DFT results

berndtite (SnS2) [P-3m1], -2.4% biaxial strain in the (0001) plane
functional: GW (G₀W₀@PBE)
computed band gap: 2.18 eV
experiment: unstrained SnS2 (P-3m1): band gap = 2.31 eV

LiAgTaNbO6 [R3]
functional: GGA-PBE
computed band gap: 2.13 eV

GaTe, sheet
functional: HSE06@PBE
computed band gap: 2.19 eV

HfSiO4 [I-4m2]
functional: GGA-PBE
computed band gap: 4.07 eV
experiment: HfSiO4 (amorphous): band gap = 6.0 eV

ZnTe [P6222]
functional: PBE0@PBE
computed band gap: 1.94 eV
experiment: ZnTe (F-43m): band gap = 2.26 eV

HfSiSe [P4/nmm], -1% biaxial strain in the (001) plane
functional: HSE
computed band gap: 0.00 eV

Nb2TiMoO8 [Pmmm]
functional: GGA-PBEsol
computed band gap: 0.00 eV

orthorhombic InS [Pnnm], +1.5% shear strain between [100] and [001]
functional: r²SCAN
computed band gap: 1.27 eV
experiment: unstrained InS (β, orthorhombic, Pnnm): band gap = 2.07 eV (indirect)

CaHgSnSe3 [P-6], on the lattice of CaHgGeSe3
functional: TASK
computed band gap: 0.86 eV

CoNi3SiGe3 [Pm]
functional: GGA-PBEsol
computed band gap: 0.00 eV

Ca2SrP2O8 [R-3m]
functional: HSE
computed band gap: 7.49 eV

Ti3MoN2 [Imm2], -3% biaxial strain in the (001) plane, other dimensions held
functional: r²SCAN
computed band gap: 0.00 eV